Calculated properties

We ran HSE06+D3 on C2N2S (Cmce) and found that its mean atomic volume is 20 Å³ per atom. Experiment gives C2N2S (Pbca) a volume of 18.88 Å³/atom (diffraction).
When the Ta-Au-Cu compound TaAu2Cu (P4/mmm, no. 123) is calculated with DFT-r2SCAN, the mean atomic volume is 16 Å³ per atom.
We ran rVV10 on palladium selenide (Pd2Se3) (R-3m, no. 166) and found that its mean atomic volume is 20 Å³ per atom.
We ran DFT (LDA) on SnGe3Te4 (Pmmm, no. 47) and found that its mean atomic volume is 27 Å³ per atom.
When the Co-Pd-Fe compound Co2PdFe2 (C2/m, no. 12) is calculated with EAM (force field), the mean atomic volume is 12 Å³ per atom.
We ran DFT-r2SCAN on strontium tin sulfide (SrSnS3) (Pm-3m, no. 221) and found that its mean atomic volume is 25 Å³ per atom.
We ran MS2 on titanium silicide (TiSi) (Pm-3m, no. 221) and found that its mean atomic volume is 15 Å³ per atom.
We ran DFT-PBEsol on strontium cobalt hydride (Sr2CoH5) (I4mm, no. 107) and found that its mean atomic volume is 12 Å³ per atom.
We ran r2SCAN+D4 on Hg2SiS4 (I-42m, no. 121) and found that its mean atomic volume is 24 Å³ per atom.
We ran r2SCAN+D3(BJ)-ATM on titanium niobium ruthenium nitride (Ti2NbRuN4) (P-6m2, no. 187) and found that its mean atomic volume is 10 Å³ per atom.
We ran GFN1-xTB (tight binding) on the Pt-Pd compound Pt7Pd (Fm-3m, no. 225) (+2.25% (001) biaxial strain) and found that its mean atomic volume is 17 Å³ per atom.
When the Pd-Ag-Zn-Hg compound Pd4Ag2ZnHg (P4/mmm, no. 123) is calculated with DFT-PBEsol, the mean atomic volume is 16 Å³ per atom.
When scandium gallium aluminum oxide (ScGaAl2O6) (P-3m1, no. 164) (under uniaxial strain of -3% in the [0001] direction) is calculated with DFT-PBEsol, the mean atomic volume is 10 Å³ per atom.
We ran DFT-HSE06 on Ge4SeTe3 (Cm, no. 8) (-1.2% (001) biaxial strain) and found that its mean atomic volume is 26 Å³ per atom.
When Mg2Cu2BiSb (P-4m2) is calculated with HISS+SOC, the mean atomic volume is 21 Å³ per atom.
When La2GeBr2 (R-3m) is calculated with PET-OMAD-S+D3(BJ) (machine-learned potential), the mean atomic volume is 30 Å³ per atom.
We ran MACE-MPA-0 (machine-learned potential) on gamma-MnO2 (C2/m, no. 12) (remark: not the ground state) and found that its mean atomic volume is 10 Å³ per atom. Measurements on it find a volume of 9.73 Å³/atom (diffraction).
When the Zr-Mo-W compound Zr10MoW (P-1, no. 2) is calculated with DFT-r2SCAN, the mean atomic volume is 22 Å³ per atom.
We ran r2SCAN+D4 on C2H2N6O4 (P21/c, no. 14) (at 3 gigapascals) and found that its mean atomic volume is 10 Å³ per atom. As measured, C2H2N6O4 (P21/c) at ambient pressure has a volume of 11.47 Å³/atom (293 K, diffraction).
We ran DFT-PBEsol on PdCuAsO (P4/nmm, no. 129) (+0.75% (001) biaxial strain) and found that its mean atomic volume is 16 Å³ per atom.
We ran PET-OMat-S (machine-learned potential) on the Co-Pt-Ni compound Co2Pt2Ni3 (R-3m, no. 166) and found that its mean atomic volume is 13 Å³ per atom.
We ran HISS on hexagonal Pd2Si (-1% (11-20) biaxial strain) and found that its mean atomic volume is 14 Å³ per atom. When unstrained Pd2Si (P-62m) is measured, the volume is 13.94 Å³/atom (diffraction).
We ran PET-OMAD-S (machine-learned potential) on the Ta-V-Rh compound TaV5Rh2 (P-4m2, no. 115) (-2% (001) biaxial strain) and found that its mean atomic volume is 13 Å³ per atom.
When the Ag-Cu-Al compound AgCu3Al6 (P3m1, no. 156) is calculated with DFT-PBEsol, the mean atomic volume is 15 Å³ per atom.